DFT results

DFT (PBE) run on Ta3Ge2Si4(001) surface (space group C2, #5), 20.0 Å film finished: work function = 4.3 eV
SevenNet-0 (machine-learned potential) run on beta-antimony dioxide(001) surface, 9.1 Å film finished: E_surf = 0.9 J/m^2
DFT (PBE) run on antiperovskite Ti3InC, Mg dopant on an In site (Mg_In), 25% Mg finished: near-Fermi-level density of states (DOS, window half-width ≈ 0.4 eV) = 0.700 states/eV per atom
SevenNet-0 (machine-learned potential) run on zinc-blende InAs (space group F-43m), neutral In-on-As antisite, 32-atom cell, As-rich finished: defect formation energy = 1.6 eV
DFT-LDA run on β-TaNO(001) surface (space group P21/c, #14), 7.6 Å film finished: average nearest-neighbor distance ⟨dNN⟩ = 1.948 angstrom, film thickness measured between the outermost atomic centers = 7.242 angstrom, shortest nearest-neighbor distance = 1.903 angstrom
DFT (PBEsol) run on Nb2CN (space group R-3m) finished: V/N = 11 Å³/atom
r2SCAN+D3(BJ) run on gallium monosulfide (GaS) (space group R-3m, #166) finished: V/N = 22 Å³/atom; vs observed: GaS (P63/mmc): volume 21.57 Å³/atom (diffraction)
HSE06@PBE run on WMoS2Se2 (space group Pm, #6), free-standing 2D crystal, 1 layer finished: CBM depth below vacuum = 3.5 eV